First-principles data

crystal, symmetry, case, expt., functional, volume [Å³ per atom]
Cs2TeCl4Br2, I4/mmm, -, -, vdW-DF-cx, 33.3
Cs2NaSbBr6, Fm-3m, -, -, PBEsol, 35.8
Ge6SSeTe4, P-3m1, -, -, vdW-DF2, 28.9
K2SnSeTe, P2_1/m, +1.5% strain applied along the [010] axis, -, r2SCAN, 39.8
TlAlPAs, Cm, -, -, MACE-MPA-0 (machine-learned potential), 25.4
NbPtCu4 intermetallic, F-43m, "(001) biaxial strain, ε = +2.4%", -, PET-MAD-S 1.6 (machine-learned potential), 13.2
Sr3Ge2O7, I4/mmm, -3% uniaxial strain along [110], -, rigid-ion Morse (force field), 12.2
Al3B3P4As2, P3m1, -, -, PBEsol, 16.5
cobalt gallium boride (Co3Ga2B2), Cmmm, -, -, HISS, 9.4
Ta2Co intermetallic, I4/mcm, -1.5% strain applied along the [110] axis, unstrained Ta2Co (I4/mcm): volume = 15.49 Å³/atom (diffraction), PBEsol, 15.0
magnesium cadmium zinc telluride (Mg2CdZnTe4), Cm, -1.5% strain applied along the [001] axis, -, HSE06, 32.7
molybdenum phosphide, P6_3/mmc, -, MoP (P-6m2): volume = 14.35 Å³/atom (diffraction), HSE12s+SOC, 14.0